Computed values

PBEsol+SOC predicts that rutile VO$_{2}$ (P4$_{2}$/mnm, #136) (up-up-down-down magnetic structure) has a largest local magnetic moment (spin contribution) of 0.693 μ_B, a highest atom-resolved orbital moment m$_{L}$ in absolute value of 0.018 μ_B and a relative energy (FM start = 0) of 46.05 meV per V atom.
SCAN+rVV10 gives trigonal Li$_{14}$Mn$_{2}$O$_{9}$ (P$\bar{3}$, #147) ((0001) in-plane biaxial strain of +1%) a largest local magnetic moment (spin contribution) of 4.293 μ_B.
hybrid DFT (HSE06) predicts that antifluorite K$_{2}$ReCl$_{6}$ (Fm$\bar{3}$m, #225) (remark: not the ground state) has a largest local magnetic moment (spin contribution) of 2.616 μ_B. When K2ReCl6 (Fm-3m) is measured, the ordered moment is 2.6 μB (for Re, 4.2 K).
TM predicts that rhombohedral NiAg$_{2}$Mn$_{2}$O$_{6}$ (R3, #146) has a largest local magnetic moment (spin contribution) of 2.711 μ_B.
DFT (r2SCAN) predicts that orthorhombic AgCoTiO$_{4}$ (Pnma, #62) has a largest local magnetic moment (spin contribution) of 3.010 μ_B.
DFT (r2SCAN) gives tetragonal K$_{3}$CrO$_{4}$ (I$\bar{4}$2m, #121) a largest local magnetic moment (spin contribution) of 0.938 μ_B and a median energy of optical excitations of 6.954 eV.
PBE+U gives monoclinic Gd$_{3}$Si$_{2}$P$_{4}$ (C2/c, #15) a largest local magnetic moment (spin contribution) of 6.990 μ_B.
hybrid DFT (HSE06) gives Na2ScTiO4 (P2/m) a largest local magnetic moment (spin contribution) of 0.860 μ_B.
DFT (r2SCAN) gives wolframite-type NiWO$_{4}$ ((010) in-plane biaxial strain of +2%) a largest local magnetic moment (spin contribution) of 1.674 μ_B, a median energy of optical excitations of 5.706 eV, an E$_{strained}$ − E$_{unstrained}$ of 7.164 meV/atom and an average in-plane stress (tensile positive) of 5.566 GPa. In experiments on NiWO4 (P2/c), the ordered moment is 2.25 μB (for Ni, by neutron diffraction, on a single crystal).
B3PW91 gives triclinic CuS$_{2}$O$_{7}$ (P$\bar{1}$, #2) (pressurized to 3 GPa) a largest local magnetic moment (spin contribution) of 0.795 μ_B.
DFT-LDA gives CrV2ZnN (P4/mmm) (remark: doubtful) a largest local magnetic moment (spin contribution) of 0.001 μ_B.
DFT (r2SCAN) gives orthorhombic CdCoF$_{5}$ (Immm, #71) (applied [010]–[001] shear of +1.2%) a largest local magnetic moment (spin contribution) of 3.263 μ_B, an E$_{strained}$ − E$_{unstrained}$ of -0.589 meV/atom and a σ$_{shear}$ of -0.129 GPa.
hybrid DFT (HSE06) predicts that HfMnCrO6 (P312) (on the lattice of TiMnCrO6) has a largest local magnetic moment (spin contribution) of 2.864 μ_B.
DFT (r2SCAN) gives cubic FeNbF$_{6}$ (Fm$\bar{3}$m, #225) (pressurized to 1.5 GPa) a largest local magnetic moment (spin contribution) of 3.693 μ_B.
DFT-LDA predicts that cubic CoO (F$\bar{4}$3m, #216) (moments at tetrahedral angles) has a largest local magnetic moment (spin contribution) of 1.321 μ_B and an energy relative to the state initialized with parallel spins of 9.413 meV per Co atom. In the lab, CoO (NaCl type) shows an ordered moment of 3.8 μB (for Co, low temperature, type 2 structure, moment 11.5 deg from [001], neutron diffraction).
DFT (PBEsol) gives monoclinic CrTi$_{2}$Te$_{4}$ (C2/m, #12) (spiral order, spins rotating in 120° steps) a largest local magnetic moment (spin contribution) of 2.830 μ_B, a relative energy (ferromagnetic start = 0) of 39.05 meV per Cr atom and a D(E) averaged from about 0.4 eV below to about 0.4 eV above E$_{F}$ of 0.758 states/eV per atom.
hybrid DFT (HSE06) predicts that Pb2Cu2CoO2S2 (I4/mmm) has a largest local magnetic moment (spin contribution) of 2.443 μ_B.
PBEsol+U predicts that MgMnMo2O8 (P2) (+1% biaxial strain in the (010) plane, other dimensions held) has a largest local magnetic moment (spin contribution) of 4.572 μ_B.
hybrid DFT (HSE06) gives rhombohedral FeInF$_{6}$ (R$\bar{3}$m, #166) (remark: not the ground state) a largest local magnetic moment (spin contribution) of 4.239 μ_B.
PBEsol+SOC predicts that triclinic NaMnO$_{2}$ (P$\bar{1}$, #2) has a largest local magnetic moment (spin contribution) of 3.460 μ_B and a highest atom-resolved orbital moment m$_{L}$ in absolute value of 0.014 μ_B. In the lab, it shows an ordered moment of 2.92 μB (for Mn, neutron powder diffraction).
DFT (r2SCAN) predicts that tetragonal Gd$_{2}$MoO$_{6}$ (I$\bar{4}$2m, #121) (pressurized to 16 GPa) has a largest local magnetic moment (spin contribution) of 6.744 μ_B.
SCAN+rVV10 predicts that Cr2S2ClI (Pmm2) has a largest local magnetic moment (spin contribution) of 3.003 μ_B.
LDA+U gives orthorhombic MnO$_{2}$ (Pnnm, #58) a largest local magnetic moment (spin contribution) of 2.862 μ_B. Experiment gives MnO2 (rutile, P42/mnm) an ordered moment of 2.34 μB (for Mn, neutron scattering).
MS-B86bl predicts that trigonal Cu$_{2}$FeAlO$_{4}$ (P$\bar{3}$m1, #164) ((10$\bar{1}$0) in-plane biaxial strain of +3%) has a largest local magnetic moment (spin contribution) of 0.998 μ_B.